Simulation summary

Q: What does DFT (r2SCAN) give for Mo?
A: The atomic volume is 15.6 Å^3/atom.
In experiments on it, the volume is 15.59 Å³/atom (diffraction).

Q: What does SCAN give for CNNaO [R3m, rhombohedral]?
A: The atomic volume is 13.5 Å^3/atom.
Experimentally, it has a volume of 13.93 Å³/atom (diffraction).

Task: estimate the DFT-PBEsol result for wurtzite ZnTe [P63mc].
Answer: atomic volume 27.7 Å^3/atom
In experiments on it, the volume is 27.59 Å³/atom (diffraction).

Task: estimate the DFT-PBEsol result for B1 NZr (-3% biaxial strain in the (001) plane).
Answer: atomic volume 11.2 Å^3/atom
As measured, unstrained NZr (Fm-3m) has a volume of 11.99 Å³/atom (diffraction).

Task: estimate the DFT-PBEsol result for rutile GeO2 [P42/mnm] (+1.5% biaxial strain in the (100) plane).
Answer: atomic volume 9.6 Å^3/atom
When unstrained GeO2 (P42/mnm) is measured, the volume is 9.26 Å³/atom (diffraction).

Q: What does DFT (LDA) give for half-Heusler AuPbY?
A: The atomic volume is 24.7 Å^3/atom.
Experimentally, it has a volume of 25.39 Å³/atom (diffraction).

Task: estimate the PBE+D3 result for 2H-SnS2 [P-3m1] (-0.5% biaxial strain in the (0001) plane).
Answer: atomic volume 23.2 Å^3/atom

Q: What does DFT-PBEsol give for LaNi2B2C [I4/mmm]?
A: The atomic volume is 11.4 Å^3/atom.

Task: estimate the DFT-PBEsol result for CNTi2 [P4/mmm, tetragonal].
Answer: atomic volume 9.6 Å^3/atom

Task: estimate the DFT-PBE result for rhombohedral Sb (at 1.5 GPa).
Answer: atomic volume 30.5 Å^3/atom
As measured, Sb (R-3m) at ambient pressure has a volume of 29.96 Å³/atom (4 K, diffraction).

Q: What does DFT-PBEsol give for Ru2Si2Y [I4/mmm, tetragonal]?
A: The atomic volume is 16.3 Å^3/atom.

Task: estimate the revPBE result for cubic Na3SbSe4 [I-43m, cubic].
Answer: atomic volume 29.1 Å^3/atom
In experiments on it, the volume is 26.38 Å³/atom (diffraction).

Q: What does DFT-PBE give for INa [Fm-3m, cubic]?
A: The atomic volume is 34.9 Å^3/atom.
In the lab, it shows a volume of 33.90 Å³/atom (diffraction).

Q: What does PET-OMAD-S (machine-learned potential) give for fluorite-type Al2Au?
A: The atomic volume is 18.0 Å^3/atom.
In the lab, it shows a volume of 18.00 Å³/atom (diffraction).

Task: estimate the DFT-PBEsol result for AsNbSi [P4/nmm, tetragonal] (at 6 GPa).
Answer: atomic volume 15.3 Å^3/atom
In experiments on AsNbSi (P4/nmm) at ambient pressure, the volume is 16.04 Å³/atom (diffraction).

Task: estimate the LAK result for Ag2AlSc [Fm-3m, cubic].
Answer: atomic volume 18.7 Å^3/atom
Experiment gives it a volume of 17.68 Å³/atom (diffraction).

Task: estimate the DFT-PBEsol result for sinoite (N2OSi2) (+1% uniaxial strain along [010]).
Answer: atomic volume 12.1 Å^3/atom
In the lab, unstrained N2OSi2 (Cmc21) shows a volume of 11.70 Å³/atom (diffraction).

Q: What does DFT-PBE give for zinc-blende GaAs [F-43m] (+3% biaxial strain in the (001) plane)?
A: The atomic volume is 24.5 Å^3/atom.
In the lab, unstrained GaAs (F-43m) shows a volume of 22.59 Å³/atom (diffraction).

Task: estimate the DFT (LDA) result for LaAuGe [P63mc] (-0.75% biaxial strain in the (0001) plane).
Answer: atomic volume 22.4 Å^3/atom
Measurements on unstrained LaAuGe (P63mc) find a volume of 23.45 Å³/atom (diffraction).

Q: What does PET-OMat-S (machine-learned potential) give for zinc-blende Si0.5Ge0.5 (at 1 GPa)?
A: The atomic volume is 21.7 Å^3/atom.

Q: What does MACE-MPA-0 (machine-learned potential) give for C2SiTi [P-4m2, tetragonal] (-2% biaxial strain in the (110) plane)?
A: The atomic volume is 11.7 Å^3/atom.

Q: What does MACE-MPA-0 (machine-learned potential) give for CNTaTi [P4/mmm, tetragonal]?
A: The atomic volume is 10.3 Å^3/atom.

Task: estimate the PET-OMAD-S (machine-learned potential) result for diamond (C) (at 15 GPa).
Answer: atomic volume 5.4 Å^3/atom
Experimentally, C (Fd-3m) at ambient pressure has a volume of 5.67 Å³/atom (293 K, diffraction).

Task: estimate the PBE+D3(BJ) result for rock-salt BaTe.
Answer: atomic volume 42.5 Å^3/atom
In experiments on it, the volume is 42.62 Å³/atom (diffraction).

Task: estimate the DFT-PBEsol result for Ru2TaTi [P4/mmm, tetragonal].
Answer: atomic volume 14.8 Å^3/atom

Task: estimate the DFT (LDA) result for LaZn [Pm-3m, cubic] (at 6 GPa).
Answer: atomic volume 22.2 Å^3/atom
As measured, LaZn (Pm-3m) at ambient pressure has a volume of 26.37 Å³/atom (diffraction).

Task: estimate the DFT-PBEsol result for LuTl3 [Pm-3m].
Answer: atomic volume 25.0 Å^3/atom
When it is measured, the volume is 24.94 Å³/atom (diffraction).

Task: estimate the PW91 result for IrLaSi3 [I4mm, tetragonal] (+1% biaxial strain in the (001) plane).
Answer: atomic volume 18.7 Å^3/atom
As measured, unstrained IrLaSi3 (I4mm) has a volume of 17.99 Å³/atom (diffraction).

Task: estimate the DFT-PBEsol result for Al2CuRu [P4/mmm, tetragonal].
Answer: atomic volume 13.0 Å^3/atom

Q: What does PET-MAD-S 1.6+D3(BJ) (machine-learned potential) give for rock-salt SrS [Fm-3m] (+4.5% biaxial strain in the (111) plane)?
A: The atomic volume is 28.5 Å^3/atom.
Measurements on unstrained SrS (Fm-3m) find a volume of 27.26 Å³/atom (diffraction).

Task: estimate the r2SCAN+D3(BJ) result for rock-salt CaTe [Fm-3m] (at 8 GPa).
Answer: atomic volume 27.7 Å^3/atom
As measured, CaTe (Fm-3m) at ambient pressure has a volume of 31.93 Å³/atom (diffraction).

Q: What does DFT-PBEsol give for I4K2Mg [I4/mmm, tetragonal]?
A: The atomic volume is 40.6 Å^3/atom.